Benchmark for NbBr5 (P-1)

Volume. Calculations give 32.46 Å³/atom with SCAN, 30.63 Å³/atom with r2SCAN+rVV10, 30.85 Å³/atom with rVV10, 40.11 Å³/atom with PBE0, 33.38 Å³/atom with DFT-r2SCAN, 31.14 Å³/atom with r2SCAN+D3, 33.53 Å³/atom with r2SCANh, 40.82 Å³/atom with DFT-PBE, 34.09 Å³/atom with vdW-DF2, 31.6 Å³/atom with DFT-PBEsol, 30.87 Å³/atom with PBE+D3, 27.9 Å³/atom with DFT (LDA), 30.07 Å³/atom with revPBE+D3 and 39.83 Å³/atom with DFT-HSE06. Experiment gives 30.28 Å³/atom (215 K, diffraction).